Simulation summary

## RbF3 (space group R-3m)
r2SCAN+rVV10 results
remark: without LO-TO splitting
highest optical phonon frequency at Γ: 473 cm⁻¹

## orthorhombic Sr2Si (space group Pnma)
r2SCAN+rVV10 results
remark: without LO-TO splitting
highest optical phonon frequency at Γ: 239 cm⁻¹

## KNa2B3O6 (space group C2/c)
DFT-r2SCAN results
remark: without LO-TO splitting
highest optical phonon frequency at Γ: 1564 cm⁻¹

## Ag₂PbBr₄ (space group #12)
DFT-r2SCAN results
remark: without LO-TO splitting
highest optical phonon frequency at Γ: 142 cm⁻¹

## PbBr₂ (lead bromide) (space group #225)
r2SCAN+rVV10 results
remark: without LO-TO splitting
highest optical phonon frequency at Γ: 120 cm⁻¹

## CsLiHfSe₃ (space group #63)
r2SCAN+rVV10 results
remark: without LO-TO splitting
highest optical phonon frequency at Γ: 457 cm⁻¹

## SrB₆O₁₀ (strontium hexaborate) (space group #8)
r2SCAN+rVV10 results
remark: without LO-TO splitting
highest optical phonon frequency at Γ: 1463 cm⁻¹

## Cs3GaWO6 (space group P2/m)
DFT-r2SCAN results
remark: without LO-TO splitting
highest optical phonon frequency at Γ: 947 cm⁻¹

## LiCd₂Cl₅ (space group #156)
r2SCAN+D4 results
remark: without LO-TO splitting
highest optical phonon frequency at Γ: 461 cm⁻¹

## Bi₂GeTe₄ (space group #166)
r2SCAN+rVV10 results
remark: without LO-TO splitting
highest optical phonon frequency at Γ: 153 cm⁻¹
observed: highest zone-centre phonon = 159.8 cm⁻¹ (single crystal, 4 K, Raman scattering)

## IrI₃ (iridium(III) iodide) (space group #12)
r2SCAN+rVV10 results
remark: without LO-TO splitting
highest optical phonon frequency at Γ: 183 cm⁻¹

## LuInF₆ (space group #148)
DFT-r2SCAN results
remark: without LO-TO splitting
highest optical phonon frequency at Γ: 609 cm⁻¹